DFT results

| crystal | space group | case | theory | remark | result | measured |
|---|---|---|---|---|---|---|
| Janus SnSSe | P3m1 | sheet, 3 layers | PBE+D3(BJ) | doubtful | ionisation energy 5.7 eV | - |
| Sc2ZnS4 | Fd-3m | neutral Sc interstitial, 28-atom cell | DFT-PBE | - | theoretical largest energy gap near the Fermi level 0.454 eV; theoretical E_LUMO − E_HOMO 0.000 eV | undoped Sc2ZnS4 (Fd-3m): band gap = 2.07 eV (powder, diffuse reflectance) |
| Zn₂Hg₃SeTe₄(010) | Cm | 4.5 Å film | DFT-PBE | - | ionisation energy 5.3 eV | - |
| LiNbO3-type TaLiO₃(11-20) | - | 7.7 Å film | r2SCAN+D3(BJ) | - | ionisation energy 7.3 eV | - |
| PtGe₂(010) | Pnnm | 9.3 Å film | optB88-vdW | - | N(E) within ~0.2 eV of E_F 0.541 states/eV per atom | - |
| Cr₃MoO₈ | Pm | - | DFT (r2SCAN) | - | N(E) within ~0.4 eV of E_F 0.310 states/eV per atom; DOS spin polarization near E_F 70.40 %; max. atomic spin moment m_s 2.174 μB | - |
| Co₉S₈ | I4/mmm | P-for-S substitution (PS) (4-fold site), 1 in 16 | DFT (LDA) | doubtful: it includes the strain energy of another functional's geometry | energy of substitution 0.7 eV | - |
| In3TeSeS | P3m1 | - | PET-OMat-S (machine-learned potential) | - | lowest optical phonon frequency at Γ (imaginary shown as negative) 37.33 cm⁻¹ | - |
| AuAg | P4/mmm | - | RPBE | - | bulk modulus K 97 GPa | - |
| GaTeCl | Pnnm | sheet, 3 layers | PBE+D4 | - | CBM depth below vacuum 4.3 eV | - |
| AlIn₄As₅ | Cm | neutral vacant In site (VIn) (site 1 of 4), 30-atom cell | DFT (r2SCAN) | doubtful: the moment doesn't fit the electron count, so bands are partly filled on this k-mesh | theoretical E_LUMO − E_HOMO 0.000 eV | - |
| kotoite-type Mg₃B₂O₆ | - | Hg-for-B substitution (HgB), 25% Hg | DFT-PBEsol | - | length of lattice vector a 4.663 Å; b lattice parameter 5.672 Å; lattice parameter c 8.591 Å; mean dopant-site bond length (CN = 3) 2.072 Å; volume change per atom 10.31 % | - |
| Zn₂CdTe₃ | Cm | neutral vacant Cd site (VCd) (site 2 of 2), 36-atom cell | DFT-PBE | - | mean radial shift ⟨Δr⟩ of the defect's first neighbours (negative if inward) -0.271 Å; maximum host-atom displacement Δr_max 0.335 Å | - |
| HfSi₂N₄ | Pm | - | MACE-MPA-0 (machine-learned potential) | - | volume per atom 12 Å³ per atom | - |
| lautite (CuAsS) | Pnma | - | DFT-PBE | - | N(E) within ~0.4 eV of E_F 0.100 states/eV per atom | - |
| TiHfSe₄ | P-3m1 | neutral vacant Hf site (VHf), 24-atom cell | rev-vdW-DF2 | - | N(E) within ~0.4 eV of E_F 0.497 states/eV per atom | - |